Calculated properties

ZnMoF6 (space group R-3), (11-20) surface, 13.0 Å film by r2SCAN (remark: doubtful: the gap is so narrow that the bands may be crossed or inverted) -> computed band gap 0.04 eV
Co2MoSi3Ti3 (space group Amm2), (0 1 0) surface, 10.7 Å film by r2SCAN+rVV10 -> computed band gap 0.00 eV
Fe3Hf2Sn (space group P63/mmc), (10-10) surface, 13.1 Å film by HSE06 -> computed band gap 0.00 eV
Co2V2O7 (cobalt(II) pyrovanadate) (space group C2/m) by HSEsol -> computed band gap 2.62 eV
MgPtZr2 (space group P4mm), (1 1 0) surface, 4.7 Å film by HSE06 -> computed band gap 0.00 eV
Au2CuSn4 (space group C2/m), (0 0 1) surface, 17.6 Å film by HSE12 -> computed band gap 0.00 eV
Ir2Sb2SeS (space group P21) by revM11 -> computed band gap 6.89 eV
scheelite-type lutetium vanadate (space group I41/a), (1 0 1) surface, 4.5 Å film by HSE06 -> computed band gap 5.19 eV; vs measured: bulk LuVO4 (I41/amd): band gap = 3.79 eV (normal-incidence reflectance maximum)
NbO2 (niobium(IV) oxide) (space group P21/c), (0 0 1) surface, 7.6 Å film by HSE06 -> computed band gap 0.00 eV; vs measured: bulk NbO2 (I41/a): band gap = 0.88 eV
In4GaP2As3 (space group C2), (100) surface, 4.7 Å film by HSE06 -> computed band gap 0.00 eV
wolframite-type indium orthovanadate, (0 0 1) surface, 4.9 Å film by HSE06 -> computed band gap 4.34 eV
Co, (0001) film, about 10 Å thick, with Fe for the outermost Co by LDA -> computed band gap 0.00 eV